raspite-type lead tungstate, uniaxially strained by +1% along [100] | HSE06 | computed min. direct gap: 3.693 eV; vs measured: unstrained PbWO4 (P21/c): optical gap = 3.75 eV (6 K, exciton band from reflectance with Kramers-Kronig analysis)
WMoSe2Te2 [P3m1], -0.8% uniaxial strain along [1-100] | PBE+D3(BJ) | computed min. direct gap: 1.210 eV
Ce$_{3}$SnO$_{8}$ [C2/m] | LDA | computed min. direct gap: 1.693 eV
Hf$_{2}$SnO$_{6}$ [P$\bar{3}$m1] | HSE03 | computed min. direct gap: 4.457 eV
BaNa2S2 [P-3m1] | r2SCAN+D3(BJ) | computed min. direct gap: 3.617 eV
ordered InGa$_{0.5}$Al$_{0.5}$O$_{3}$ [Cm], (100) in-plane biaxial strain of -3.6% | HSE06@PBE | computed min. direct gap: 3.463 eV
InGa$_{5}$P$_{5}$As [P3m1] | HSE06@PBE | computed min. direct gap: 1.497 eV
ordered Zn$_{2}$Sn$_{0.5}$Si$_{0.5}$O$_{4}$ [F$\bar{4}$3m], [110], [001] shear strain component = +1.2% | HSEsol | computed min. direct gap: 3.215 eV
ScBN$_{2}$ [I4$_{1}$/amd], pressure: 5 GPa | PBE0 (remark: doubtful: the step to a band edge, which was taken from another method's bands, may not hold here) | computed min. direct gap: 1.743 eV
ordered Mg$_{0.5}$Cd$_{0.5}$S [R$\bar{3}$m] | LDA | computed min. direct gap: 1.380 eV
K4ZnP2 [R-3m] | HSE06@PBE | computed min. direct gap: 1.759 eV
CrMoO$_{6}$, atomically thin sheet, -0.5% equibiaxial in-plane strain | HSE06 | computed min. direct gap: 2.776 eV
wurtzite indium phosphide | GW (G0W0 from PBE) | computed min. direct gap: 1.066 eV; vs measured: InP (P63mc): band gap = 1.42 eV (nanostructure, 300 K, photoluminescence)
ordered PbS$_{0.75}$Se$_{0.25}$, atomically thin sheet | HSE06 | computed min. direct gap: 1.422 eV
SnZnO$_{2}$ [P4mm] | r2SCAN | computed min. direct gap: 2.172 eV
rutile SnO2 [P42/mnm], +2% biaxial strain in the (001) plane | GW (G0W0 from PBE) | computed min. direct gap: 1.532 eV; vs measured: SnO2 (P42/mnm): band gap = 3.5 eV (n-type electrode)
BaAl$_{2}$TiO$_{6}$ [P4/mmm] | PBE | computed min. direct gap: 0.819 eV
w-boron nitride, (10$\bar{1}$0) in-plane biaxial strain of -3%, no out-of-plane cell relaxation | GW (G0W0 from PBE) | computed min. direct gap: 10.09 eV; vs measured: BN (hexagonal (layered), P63/mmc): smallest direct gap = 6.42 eV (film, 300 K, photocurrent excitation spectroscopy)
BaHfO$_{2}$F$_{2}$ [R3m], pressure: 3 GPa | WC | computed min. direct gap: 4.699 eV
ordered Al$_{0.5}$Ga$_{0.5}$P$_{0.25}$As$_{0.75}$ [R3m] | PBEsol | computed min. direct gap: 1.108 eV
La$_{2}$BiAlO$_{6}$ [P$\bar{6}$m2], lattice fixed to that of La$_{2}$YAlO$_{6}$ | PBE | computed min. direct gap: 2.888 eV
VCoSi [F$\bar{4}$3m], (001) in-plane biaxial strain of +3% | r2SCAN | computed min. direct gap: 1.090 eV
InHfN$_{2}$F [P$\bar{6}$m2] | GW (G0W0 from PBE) | computed min. direct gap: 1.083 eV
SrZrO3 [Pnma], +2.25% biaxial strain in the (001) plane | HSE06@PBE | computed min. direct gap: 5.566 eV
yttrium orthoaluminate [I4/mcm] | PBEsol0 | computed min. direct gap: 5.988 eV
AlB$_{3}$N$_{4}$ [C2/m] | r2SCAN | computed min. direct gap: 2.929 eV
rubidium chloride [Pm$\bar{3}$m], (111) in-plane biaxial strain of +3% | GW (G0W0 from PBE) | computed min. direct gap: 7.485 eV; vs measured: unstrained RbCl (NaCl structure, Fm-3m): band gap = 8.5 eV
indium sulfide [R$\bar{3}$m], (0001) in-plane biaxial strain of +1.5% | GW (G0W0 from PBE) | computed min. direct gap: 1.593 eV; vs measured: unstrained In2S3 (β, tetragonal, spinel type, I41/amd): smallest direct gap = 2.03 eV
InGe$_{2}$SbS$_{5}$, atomically thin sheet | AM05 | computed min. direct gap: 0.886 eV
rock-salt BaS [Fm-3m] | PBE | computed min. direct gap: 2.350 eV; vs measured: smallest direct gap = 3.94 eV (NaCl type, single crystal, 2 K, direct gap at X point)
ordered YSc$_{0.5}$Ga$_{0.5}$N$_{2}$ [R3m] | PBE | computed min. direct gap: 1.377 eV
ordered Hf$_{0.25}$Zr$_{0.75}$S$_{2}$ [Amm2] | PBE | computed min. direct gap: 0.926 eV